| formula | symmetry | lab value | theory | bulk modulus K [GPa] |
|---|---|---|---|---|
| calcium scandate (CaSc2O4) | Pmmn | - | r2SCAN meta-GGA | 121 |
| Na2Mn(SO4)2 | C2/c | - | r2SCAN+U | 46 |
| CdInAsS | P3m1 | - | r2SCAN+rVV10 | 61 |
| Li4ScPd3 | P4mm | - | r2SCAN meta-GGA | 46 |
| Ba3Fe2O5 | Immm | - | r2SCAN+U | 95 |
| Li4OsO5 | I4/m | - | r2SCAN meta-GGA | 91 |
| Sc2MnH6 | Fm-3m | - | r2SCAN meta-GGA | 109 |
| Zn2In2O5 | R3m | - | r2SCAN meta-GGA | 154 |
| Mg2V4O9 | Cc | - | r2SCAN+U | 195 |
| BeHfTe | P4/nmm | - | r2SCAN meta-GGA | 37 |
| SrTiGeO5 | P21/c | - | r2SCAN meta-GGA | 115 |
| Ti2Co12P7 | P-6 | - | r2SCAN meta-GGA | 232 |
| CdSiAsP | I212121 | - | r2SCAN meta-GGA | 75 |
| As4Se3S3 | P21/m | - | r2SCAN+rVV10 | 26 |
| VFe | Fd-3m | VFe (Pm-3m): bulk modulus 176 GPa (ultrasonic pulse-echo) | r2SCAN meta-GGA | 140 |
| cubic CsFeO2 | - | - | r2SCAN+U | 82 |
| Sb3TeSe2 | P-3m1 | - | r2SCAN+rVV10 | 34 |
| AgZn2GaS4 | I-4 | - | r2SCAN+rVV10 | 78 |
| Sr2Co(SeO3)3 | P-1 | - | r2SCAN+U | 47 |
| Co19Si8B4 | C2 | - | r2SCAN meta-GGA | 236 |
| wurtzite-stannite Cu2ZnGeS4 | Pmn21 | - | r2SCAN meta-GGA | 82 |
| θ-aluminum oxide | C2/m | Al2O3 (R-3c): bulk modulus 255 GPa | r2SCAN meta-GGA | 205 |
| BaY4Si5O17 | P21/m | - | r2SCAN meta-GGA | 118 |
| Sr3Cu4Ge4 | Immm | - | r2SCAN meta-GGA | 68 |